1. hexagonal CoGeMn: HSE06 mean atomic volume 13 Å^3/atom
2. AgInZnZr (P4mm): HSE06 mean atomic volume 19 Å^3/atom
3. Cl5K2STa (I4mm): rev-vdW-DF2 mean atomic volume 26 Å^3/atom
4. GaAs (gallium arsenide) (C2/m): LDA mean atomic volume 22 Å^3/atom; vs measured: GaAs (F-43m): volume 22.59 Å³/atom (diffraction)
5. Al2BaCdSi (Imm2): PET-MAD-S 1.6 (machine-learned potential) mean atomic volume 23 Å^3/atom
6. Cu2RbS4V (Ama2): r2SCAN mean atomic volume 23 Å^3/atom; vs measured: volume 22.71 Å³/atom (293 K, diffraction)
7. O6PbRuSc2 (R3), ε_biax = -1% in the (0001) plane: HSE06 mean atomic volume 13 Å^3/atom
8. Pt3RhZn4 (P4/mmm): LDA mean atomic volume 13 Å^3/atom
9. NbS8Sn3 (P-3m1), under 1 GPa pressure: HSE06+D3(BJ) mean atomic volume 21 Å^3/atom
10. Cd2Hg2Se5Zn (Cm), ε_biax = -0.75% in the (001) plane: PET-OMAD-S (machine-learned potential) mean atomic volume 27 Å^3/atom
11. Co2W (Fd-3m): r2SCAN mean atomic volume 12 Å^3/atom
12. HfS6Se4Sn4 (P3m1): PET-OMat-S+D3(BJ) (machine-learned potential) mean atomic volume 23 Å^3/atom
13. LaPt2ScZn (I-4m2), ε_biax = +3% in the (001) plane: PBEsol mean atomic volume 21 Å^3/atom
14. CuNV3 (Pm-3m): PBEsol mean atomic volume 11 Å^3/atom
15. Au2AsPS8 (C2): r²SCAN+D3(BJ) mean atomic volume 23 Å^3/atom
16. Al2GaP2Sb (I-4m2): MS2 mean atomic volume 23 Å^3/atom